Calculated properties

When Zn_{Al} (site 2 of 5) in In3Al5PAs7 [Cm] (1 in 15) is calculated with PBEsol, the substitution energy is 1.0 eV. We ran GAM on the ordered GaAs0.4Sb0.6 (100) surface [I-4m2] (8.4 Å film) and found that its E_vac − E_VBM is 4.5 eV. We ran PBEsol on the (10-10) surface of Ti2Pt3Cu3 [R32] (10.1 Å film) and found that its work function is 4.5 eV. We ran r2SCAN on the (11-20) surface of PdSe [R3m] (15.9 Å film) and found that its surface energy is 0.5 J/m². When U2Ni2In [P4/mbm] is calculated with PET-OMat-S (machine-learned potential), the ΔH_f is -0.1 eV per atom. We ran PBEsol on Ti2NAs [R3m] and found that its stiffness matrix element C13 is 135.0 GPa, its stiffness matrix element C33 is 356.7 GPa, its stiffness matrix element C44 is 158.1 GPa, its Voigt-Reuss-Hill Poisson ratio ν_VRH is 0.234, its polycrystalline longitudinal sound velocity is 7.684 km s⁻¹ and its polycrystalline shear wave velocity is 4.527 km s⁻¹. When a neutral Mg vacancy (next to 3 S and 1 Se) in Mg2Cd2S3Se [R3m] (32-atom cell, from the pure elements) is calculated with LDA (remark: doubtful: it includes the strain energy of another functional's geometry), the E_form is 5.6 eV. When TaTe4I [P-1] is calculated with HSE06+D3, the calculated bandgap energy is 0.7 eV. We ran rev-vdW-DF2 on the Mg3AgCu2 (110) surface [P4/mmm] (8.8 Å film) (remark: doubtful: it includes the strain energy of another functional's geometry) and found that its surface energy is 1.0 J/m². When Fe3Ge [Fm-3m] is calculated with PBEsol, the electronic density of states near the Fermi level (within about 0.4 eV) is 0.882 states/eV per atom, the spin polarization near the Fermi level is 1.10 % and the largest local spin magnetic moment μ_spin is 2.567 Bohr magnetons. Measurements on Fe3Ge (Pm-3m) find an ordered moment of 2.2 μB (for Fe, by magnetisation measurements). We ran PBEsol on the (010) surface of Mn2GeO4 [Pbam] (4.6 Å film) (remark: not the ground state) and found that its surface energy is 1.0 J/m². When the RbScTe2 (11-20) surface [P63/mmc] (6.4 Å film) is calculated with r²SCAN+D3(BJ), the electron affinity (EA) is 3.1 eV. We ran LDA on the InVSe2 (11-20) surface [P-6m2] (4.9 Å film) and found that its electronic density of states near the Fermi level (within about 0.2 eV) is 0.562 states/eV per atom. When neutral He_{i} in Y3NiZn2Al3 [P-62m] (27-atom cell, from the pure elements) is calculated with r²SCAN+rVV10, the E_form is 2.1 eV. We ran BEEF-vdW on SrCa3Pt2Cu2Al8 [Cm] and found that its electronic density of states near the Fermi level (within about 0.4 eV) is 0.407 states/eV per atom. When the LiFeAl2O6 (010) surface [C2/m] (16.8 Å film) is calculated with HSE06 (remark: not the ground state), the total magnetic moment per atom is 0.3 μB/atom. We ran r2SCAN on the CrRhAs (10-10) surface [P-62m] (22.1 Å film) (remark: not the ground state) and found that its avg. NN distance r_NN is 2.510 Å, its geometric slab thickness excluding atomic radii is 21.00 Å and its smallest interatomic separation is 2.427 Å. When Mo substituting for Fe in FePd3 [I4/mmm] (1 in 8) is calculated with r2SCAN, the electronic density of states near the Fermi level (within about 0.4 eV) is 0.675 states/eV per atom, the spin polarization near the Fermi level is -28.28 %, the net spin magnetisation per cell is 28.74 Bohr magnetons and the largest local spin magnetic moment μ_spin is 3.568 Bohr magnetons. When the PtNi2Al3 (10-10) surface [P-3m1] (3.6 Å film) is calculated with r2SCAN, the avg. NN distance r_NN is 2.394 Å, the geometric slab thickness excluding atomic radii is 2.426 Å and the smallest interatomic separation is 2.282 Å. When Cd_{In} (site 1 of 2) in monoclinic indium vanadate [C2/m] (1 in 4) is calculated with AM05, the calculated widest band gap in the vicinity of the Fermi level is 2.337 eV and the calculated HOMO-LUMO gap is 0.519 eV. When Ge_{Ga} in LaRhGa [P4/nmm] (1 in 8) is calculated with HSE06, the substitution energy is -0.4 eV. When ScZr3Zn8 [P3m1] is calculated with HSE06, the electronic density of states near the Fermi level (within about 0.4 eV) is 0.705 states/eV per atom. We ran PET-OMat-S (machine-learned potential) on the (110) surface of IrCo2Ni2Al5 [P4mm] (6.1 Å film) and found that its surface energy is 1.8 J/m². We ran WC on the MgZn2P2 (11-20) surface [P-3m1] (5.9 Å film) and found that its electron affinity (EA) is 4.4 eV. We ran PBEsol on Pd2CoCuIn8 [I4/mmm] and found that its electronic density of states near the Fermi level (within about 0.4 eV) is 0.455 states/eV per atom and its highest Gamma-point phonon wavenumber of the calculated cell is 199.3 cm-1. When neutral Hg_{Zn} (site 2 of 7) in HgZn7SeTe7 [Pm] (32-atom cell, from the pure elements) is calculated with PBEsol, the E_form is 0.7 eV. We ran SevenNet-0 (machine-learned potential) on Mo substituting for Hf (site 1 of 2) in Hf2CSe [R3m] (1 in 14) and found that its substitution energy is 2.0 eV. When Y2Ir2O7 [Fd-3m] is calculated with vdW-DF3-opt1, the electronic density of states near the Fermi level (within about 0.4 eV) is 0.428 states/eV per atom. We ran PBEsol on the Hf2CuGa (110) surface [Fm-3m] (4.6 Å film) and found that its surface energy is 1.9 J/m². When Al_{Ge} in MgYGe [I4/mmm] (1 in 10) is calculated with LDA, the electronic density of states near the Fermi level (within about 0.4 eV) is 0.400 states/eV per atom. When the IrCo2Al (110) surface [P4/mmm] (9.2 Å film) is calculated with PBEsol, the surface energy is 2.7 J/m². When the FeRh4Si2 (10-11) surface [R-3m] (3.5 Å film) is calculated with PBEsol, the surface energy is 2.3 J/m².